DFT results

- Fe6 Ge2 Mn3 Si1 (Immm, orthorhombic): PBEsol DOS within ~0.4 eV of EF 0.830 states/eV per atom, spin polarisation near the Fermi level 80.12 %, G_Hill 73.17 GPa, modulus of elasticity (Hill average) 200.0 GPa, ω_max(Γ) of the simulation cell 360.9 1/cm, largest single-site spin moment (m_max) 2.513 μ_B
- Ag2 Ge1 In2 O6 (C2/m, monoclinic): WC calculated largest spacing between adjacent energy levels near the Fermi level 0.592 eV, calculated gap between the highest occupied and lowest unoccupied levels 0.592 eV
- Os4 S1 Sb4 Te3 (P1, triclinic): PET-MAD-S 1.6 (machine-learned potential) E_f -0.14 eV/atom
- stannite Cu₂ZnSiTe₄ (I4̄2m, tetragonal), vanadium atom occupying a Si lattice site, 1-in-4 replacement: PET-OMat-S (machine-learned potential) substitution energy E_sub 0.10 eV
- KRhTe2 (P-3m1): HSE06 calculated minimum direct band gap 1.495 eV, orientationally averaged effective hole mass (harmonic average) 0.487 m_0
- LiUN2 (I41/amd), (001) surface, 13.8 Å film: PBEsol+D3(BJ) calculated band gap 0.00 eV
- CaScPt2Ga2 (P-3m1), (11-20) surface, 8.7 Å film: r²SCAN E_surf 1.40 J/m^2
- CrAlF6 (R-3), (11-20) surface, 5.0 Å film: PBEsol conduction band minimum below the vacuum level 6.61 eV
- Be1 Cd4 Te5 (I4̄, tetragonal), Au_Cd, 1-in-12 replacement: r2SCAN+rVV10 (remark: doubtful: it includes the strain energy of another functional's geometry) substitution energy E_sub 1.74 eV
- As2 Cu1 Lu1 (100) (P4/nmm, tetragonal), slab thickness = 5.7 Å: HSE06 workfunction 4.66 eV
- TaSi₂ (tantalum disilicide) (P3₁12, trigonal), vanadium atom occupying a Ta lattice site, 1-in-9 replacement: r²SCAN unit-cell parameter a 4.755 Å, unit cell dimension c 6.538 Å, average bond length at the dopant site (10 nearest neighbors) 2.643 Å, relative change in volume per atom -1.300 %
- Al5 Cu1 Pt1 Sr1 (010) (Imm2, orthorhombic), slab thickness = 7.3 Å: BEEF-vdW workfunction 4.03 eV
- Ca1 Ge1 Zn1 (P31m, trigonal), neutral Ca_Ge (3-fold site), supercell size: 27 atoms, reference: pure elements: HSE06 (remark: doubtful: it includes the strain energy of another functional's geometry) formation energy 4.55 eV
- Cu2 Li2 O6 Te1 (C2/m, monoclinic), neutral Cu_Li, 33-atom host supercell: RS-DDH calculated gap between the highest occupied and lowest unoccupied levels 1.137 eV, net spin magnetic moment per cell 0.000 μ_B, largest single-site spin moment (m_max) 0.711 μ_B
- Al1 Au1 Ti1 (110) (I4mm, tetragonal), slab thickness = 6.2 Å: HSE06 workfunction 4.34 eV
- Mo3 Ta1 Ti2, (110)-oriented slab, thickness ≈ 9 Å, W substituted for the outermost Ti: HSE06 workfunction 4.75 eV
- IrPd2Sn4, (10-11) film, about 11 Å thick (on the ordered crystal's own axes), with Ga for the outermost Sn: v2-sregTM workfunction 4.42 eV
- Ca1 Mg1 O8 W2 (I4̄, tetragonal): PBEsol static dielectric constant ε0 18.8
- wurtzite indium(III) arsenide (P6₃mc, hexagonal), Au_In, 1-in-18 replacement: optB88-vdW (remark: doubtful: it includes the strain energy of another functional's geometry) substitution energy E_sub 1.57 eV
- tetragonal zircon BVO (I4₁/amd, tetragonal): HISS+SOC calculated band gap 4.05 eV
- Ca3YZr2N6 (C2/m): PET-MAD-S 1.6 (machine-learned potential) (remark: without LO-TO splitting) highest phonon wavenumber at q = 0 (without LO–TO splitting) 600 1/cm
- B3 Co1 W3 (Cmcm, orthorhombic), neutral Vac_B (9-fold site), supercell size: 42 atoms, reference: pure elements: PBEsol formation energy 1.56 eV
- C4 Cd1 Hg1 N4 S4 (P1, triclinic): HSE06 calculated largest spacing between adjacent energy levels near the Fermi level 3.603 eV, calculated gap between the highest occupied and lowest unoccupied levels 3.603 eV; vs observed: C4 Cd1 Hg1 N4 S4 (I-4): band gap = 3.27 eV
- Zr2PdGa (P4/mmm): HSE06 (remark: doubtful: it includes the strain energy of another functional's geometry) E_f -0.64 eV/atom
- Cd1 K1 Sn1 Te4 Tl1 (010) (I222, orthorhombic), slab thickness = 12.6 Å: MS1 VBM depth below vacuum 5.66 eV
- Co2 Ge1 P1 Sr1 (I4mm, tetragonal), neutral Coᵢ, 25-atom host supercell: HSE06 DOS within ~0.4 eV of EF 0.271 states/eV per atom
- Al5 Ni1 Pd1 Sr1 (010) (Imm2, orthorhombic), slab thickness = 10.8 Å: optPBE-vdW (remark: doubtful: it includes the strain energy of another functional's geometry) E_surf 1.33 J/m^2
- Cu4 Ni5 Pd3 Sn4 (Pmmm, orthorhombic): PBEsol mean atomic volume 13.7 Å³/atom
- Ba2 Hf3 O8 (110) (C2/m, monoclinic), slab thickness = 5.7 Å: PBEsol conduction band minimum below the vacuum level 1.69 eV
- Al3 In2 P1 Sb4 (Imm2, orthorhombic), As_Sb (site 2 of 4), 1-in-20 replacement: TASK calculated largest spacing between adjacent energy levels near the Fermi level 1.190 eV, calculated gap between the highest occupied and lowest unoccupied levels 1.190 eV
- C3 Hf2 Zr1 (110) (I4/mmm, tetragonal), slab thickness = 9.3 Å: r²SCAN nearest-neighbor distance averaged over all atoms 2.278 Å, geometric slab thickness excluding atomic radii 7.000 Å, minimum distance between any two atoms 2.227 Å
- Ba1 Ga1 Ge1 (P6₃/mmc, hexagonal), Si_Ge, 25% Si substitution: HSE06 DOS within ~0.4 eV of EF 0.379 states/eV per atom